Simulation summary

In the lab, unstrained TaTe2 (C2/m) shows a volume of 26.32 Å³/atom (diffraction). Within rev-vdW-DF2, monoclinic tantalum ditelluride (space group C2/m, monoclinic) ((100) biaxial strain, ε = -3%) is found to have a volume of 26 Å³/atom. Ta3ZrMg5 (space group C2/m, monoclinic) (C2/m configuration, 50% heteroatomic pairs) was studied in r²SCAN, where its volume equals 21 Å³/atom. Within SevenNet-l3i5 (machine-learned potential), AuV (space group P4/mmm, tetragonal) ([001] axis strained uniaxially by -1.5%) is found to have a volume of 16 Å³/atom. Within PET-OMat-S (machine-learned potential), HfMnC (space group P-62m) (-0.8% biaxial strain in the (0001) plane) is found to have a volume of 11 Å³/atom. Within r²SCAN, MgTiRh4Zn2 (space group P4/mmm) is found to have a volume of 14 Å³/atom. In5AsSb4 (space group R3m, rhombohedral) ((0001) biaxial strain, ε = +1.5%) was studied in GGA-PBEsol, where its volume equals 34 Å³/atom. Within r2SCAN+D4+SOC, CdCu2SiS2Se2 (space group C2, monoclinic) is found to have a volume of 20 Å³/atom. Measurements on unstrained InBi (P4/nmm) find a volume of 29.88 Å³/atom (diffraction). indium bismuthide (space group P-6m2, hexagonal) ([0001] axis strained uniaxially by +2%) was studied in GGA-PBEsol, where its volume equals 29 Å³/atom. Within PET-OMAD-S (machine-learned potential), W5Ti4 (space group P-3m1, trigonal) ((10-10) biaxial strain, ε = -1%) is found to have a volume of 15 Å³/atom. ZnHg2Be2Te5 (space group I-4m2, tetragonal) was studied in MACE-MPA-0 (machine-learned potential), where its volume equals 29 Å³/atom. Fe2Te3O12 (space group P21/c, monoclinic) was studied in CHGNet 0.3.0 (machine-learned potential) (remark: not the ground state), where its volume equals 16 Å³/atom. Within r2SCAN+D3(BJ), carbon diselenide (space group R-3c, rhombohedral) (under an applied pressure of 1 GPa) is found to have a volume of 26 Å³/atom. MnCoC2 (space group Pm) was studied in GGA-PBEsol, where its volume equals 8 Å³/atom. TlYbO2 (space group R-3m) was studied in HSE, where its volume equals 16 Å³/atom. Within TM, Mo2NbTa3 (space group P4/mmm, tetragonal) is found to have a volume of 17 Å³/atom. Measurements on unstrained YIr2Si2 (P4/nmm) find a volume of 16.12 Å³/atom (293 K, diffraction). YIr2Si2 (space group P4/nmm) (-1.2% uniaxial strain along [001]) was studied in r²SCAN, where its volume equals 17 Å³/atom. Within LDA, LaZn3Al (space group I4mm) (+1.6% uniaxial strain along [110]) is found to have a volume of 19 Å³/atom. Pu2C3-type yttrium sesquicarbide ([001] axis strained uniaxially by +0.8%) was studied in r²SCAN, where its volume equals 14 Å³/atom. Within PET-OMAD-S (machine-learned potential), AlIn2PAs2 (space group Pm, monoclinic) is found to have a volume of 25 Å³/atom. Within GGA-PBEsol, Mn2FePtNi8 (space group Cm) is found to have a volume of 11 Å³/atom. LiMgAl4 (space group F-43m) was studied in HSE, where its volume equals 18 Å³/atom. Within SevenNet-l3i5 (machine-learned potential), In5GaN3Sb3 (space group Pmm2, orthorhombic) (remark: doubtful: it relaxed to a cell whose proportions differ from the given one's by over 8%) is found to have a volume of 23 Å³/atom. Within optPBE-vdW, BrI (space group Cmcm) (-3% biaxial strain in the (001) plane) (remark: doubtful: it relaxed to a cell whose proportions differ from the given one's by over 8%) is found to have a volume of 38 Å³/atom. Within MACE-MPA-0 (machine-learned potential), Zn4Pt4RhIr3Hf4 (space group P-43m, cubic) is found to have a volume of 16 Å³/atom.